PBEsol run on TlSeO3F in P2_1/m finished: formation energy = -1.02 eV per atom
r2SCAN run on Cd2SrWO6 in C2/m finished: static dielectric constant = 49.9
r2SCAN run on Mg4SiGeO8 in P3m1 finished: hole mass (harmonic mean over directions) = 3.886 m_e, highest zone-centre vibration of the computed cell = 952.6 cm⁻¹, energy of mixing from Mg2SiO4 and Mg2GeO4 in the P-3m1 structure = 1.206 meV/atom
HISS run on cadmium(II) oxide (CdO) in Fm-3m (remark: without LO-TO splitting) finished: highest zone-center phonon frequency = 259 cm⁻¹ [expt.: highest zone-centre phonon = 262 cm⁻¹ (rocksalt, infrared measurements)]
AM05 run on In3AsS3 in Cm finished: formation energy = -0.43 eV per atom
HSE06 run on AgAlGeO4 in I-4 finished: calculated smallest direct gap = 3.909 eV
r2SCAN+rVV10 run on HfZr3Zn2In2 in I4mm finished: volume = 19.7 Å³ per atom
rMS-RPBEl run on NbMoCN in R3m, P = 5 GPa finished: density of states within about 0.2 eV of the Fermi level = 0.367 states/eV per atom, mean Fermi velocity = 5.502 10⁵ m/s
PBEsol run on MgCdZn2Te3Se in Cm finished: highest zone-centre vibration of the computed cell = 281.7 cm⁻¹, energy of mixing from MgCdZn2Te4 and MgCdZn2Se4 in the I-42m structure = 8.337 meV/atom
PBEsol run on AuInPd in F-43m finished: volume = 20.3 Å³ per atom
MACE-MPA-0 (machine-learned potential) run on Zn3CdSSeTe2 in Cm finished: transverse speed of sound in a polycrystal = 1.968 km/s, elastic Debye temperature = 217.9 K
PBEsol run on Sn2PbTe3 in P6_322 (remark: doubtful: the cell and its end members may not have kept one structure) finished: energy of mixing from PbTe and SnTe in the P63/mmc structure = 4.075 meV/atom